## MgInNO (Pmc2<sub>1</sub>, no. 26)
SevenNet-l3i5 (machine-learned potential) results
atomic volume: 14 Å3/atom

## TiNiSi<sub>4</sub> (R-3m, no. 166)
DFT-r2SCAN results
atomic volume: 15 Å3/atom

## ZrMn2O6 (P-31m), at 10 GPa
r2SCAN+rVV10 results
remark: not the ground state
atomic volume: 10 Å3/atom

## In<sub>4</sub>GaSb<sub>5</sub> (Imm2, no. 44)
DFT-r2SCAN results
atomic volume: 34 Å3/atom

## Cu2TlGaS4 (I-4)
MS0 results
atomic volume: 20 Å3/atom

## tiemannite (HgSe), -1% biaxial strain in the (110) plane
DFT-HSE06 results
atomic volume: 29 Å3/atom
lab value: unstrained HgSe (F-43m): volume 28.15 Å³/atom (diffraction)

## MgPd<sub>2</sub>In (Fm-3m, no. 225)
LAK results
atomic volume: 18 Å3/atom

## MoRu<sub>5</sub>Si<sub>4</sub> (P4/mmm, no. 123)
DFT-HSE06 results
atomic volume: 13 Å3/atom

## Sc2AgF8 (C2/m)
DFT-PBEsol results
atomic volume: 13 Å3/atom

## TiRh<sub>2</sub> (Cmmm, no. 65), +0.5% biaxial strain in the (001) plane
r2SCAN+SOC results
atomic volume: 14 Å3/atom

## PtGe<sub>2</sub> (Pnnm, no. 58)
DFT-r2SCAN results
atomic volume: 18 Å3/atom
lab value: volume 17.39 Å³/atom (diffraction)

## Li<sub>3</sub>Sb (Fm-3m, no. 225)
DFT-HSE06 results
atomic volume: 17 Å3/atom
lab value: volume 17.75 Å³/atom (diffraction)

## ScCuO2 (C2/m)
DFT-PBEsol results
remark: doubtful: it relaxed to a cell whose proportions differ from the given one's by over 8%
atomic volume: 13 Å3/atom
lab value: ScCuO2 (P63/mmc): volume 12.78 Å³/atom (200 K, diffraction)

## CuInS<sub>2</sub> (C2/m, no. 12)
r2SCAN+D3(BJ) results
atomic volume: 22 Å3/atom
lab value: CuInS2 (I-42d): volume 21.04 Å³/atom (diffraction)

## Sc<sub>3</sub>VO<sub>6</sub> (R3, no. 146)
DFT-r2SCAN results
atomic volume: 11 Å3/atom

## MgHfRuAu (F-43m)
DFT (LDA) results
atomic volume: 16 Å3/atom

## W<sub>2</sub>MoSiC<sub>4</sub> (P3m1, no. 156)
PET-OMat-S (machine-learned potential) results
atomic volume: 12 Å3/atom

## In<sub>4</sub>AuAs<sub>5</sub> (Imm2, no. 44)
rev-vdW-DF2 results
atomic volume: 29 Å3/atom

## SnGe<sub>4</sub>Si (Imm2, no. 44), at 1.5 GPa
DFT-HSE06 results
atomic volume: 24 Å3/atom

## Co<sub>3</sub>CuAl<sub>2</sub> (P4mm, no. 99), +3% biaxial strain in the (001) plane
AM05 results
atomic volume: 12 Å3/atom

## Ag<sub>3</sub>TiRh<sub>4</sub> (P4/mmm, no. 123)
DFT-PBEsol results
atomic volume: 15 Å3/atom

## Hg4CdSeTe4 (R3m)
PET-OMAD-S (machine-learned potential) results
atomic volume: 33 Å3/atom

## α-Bi2O3 (P21/c), at 5 GPa
PET-OMat-S (machine-learned potential) results
atomic volume: 16 Å3/atom
lab value: Bi2O3 (P21/c) at ambient pressure: volume 16.51 Å³/atom (diffraction)

## ScAuOSe (Cmme, no. 67)
MACE-MPA-0 (machine-learned potential) results
atomic volume: 17 Å3/atom

## LaZrB4 (P6/mmm)
LAK results
atomic volume: 12 Å3/atom

## Sr<sub>2</sub>IrZn (R3m, no. 160)
optB86b-vdW results
atomic volume: 32 Å3/atom

## Ba<sub>4</sub>SnSiS<sub>8</sub> (Pm, no. 6)
MACE-MPA-0 (machine-learned potential) results
atomic volume: 29 Å3/atom

## AgSb<sub>2</sub> (P-3m1, no. 164)
MS2 results
atomic volume: 24 Å3/atom

## Ni4InSn7 (P-43m)
DFT-r2SCAN results
atomic volume: 20 Å3/atom

## Sn4S5 (I4/m), +2.4% biaxial strain in the (110) plane
optB88-vdW results
atomic volume: 26 Å3/atom

## SrNiRuSi2 (F222)
DFT-r2SCAN results
atomic volume: 18 Å3/atom

## PbGe7 (P-4m2)
GFN1-xTB (tight binding) results
atomic volume: 26 Å3/atom